First-principles data

When As4Se3 (R-3m, rhombohedral) (at 4.5 GPa) is calculated with vdW-DF3-opt1, the lowest optical phonon frequency at Γ (imaginary shown as negative) is 55.17 cm-1.

We ran PET-MAD-S 1.6 (machine-learned potential) on FrRbAg2Te2 (P-3m1) and found that its lowest optical phonon frequency at Γ (imaginary shown as negative) is 32.12 cm-1.

When Sn4NiPd (R-3m, rhombohedral) (on the lattice of CoNiSn4) is calculated with PET-OMat-S (machine-learned potential), the lowest optical phonon frequency at Γ (imaginary shown as negative) is 46.77 cm-1.

When Ag2Rb2SeTe (P-6m2, hexagonal) (-1% biaxial strain in the (10-10) plane) is calculated with PET-MAD-S 1.6 (machine-learned potential), the lowest optical phonon frequency at Γ (imaginary shown as negative) is 40.32 cm-1.

We ran r2SCAN+D3(BJ)-ATM on BaO (P63mc, hexagonal) and found that its lowest optical phonon frequency at Γ (imaginary shown as negative) is 42.42 cm-1, its mean high-frequency relative permittivity is 3.645, its direction-averaged n(0) is 1.909 and its ne − no is 0.028. Experimentally, BaO (Fm-3m) has an electronic permittivity of 3.83 and a refractive index of 1.98 (at 589.3 nm, 293 K).

When HfW2VC4 (P4/mmm) is calculated with GGA-PBEsol, the lowest optical phonon frequency at Γ (imaginary shown as negative) is 90.03 cm-1.

When GaNi2Co (P4/mmm, tetragonal) (-3% uniaxial strain along [001]) is calculated with HSEsol, the lowest optical phonon frequency at Γ (imaginary shown as negative) is 171.4 cm-1.

We ran GGA-PBEsol on MgScHf (P3m1) and found that its lowest optical phonon frequency at Γ (imaginary shown as negative) is 98.12 cm-1, its e-ph resistivity at room temperature (I ∥ ab) is 77.12 uOhm cm, its phonon-limited electrical resistivity ρc at room temperature is 125.8 uOhm cm, its dimensionless electron–phonon coupling λel-ph is 0.484 and its 300 K electron mean free path is 2.639 nm.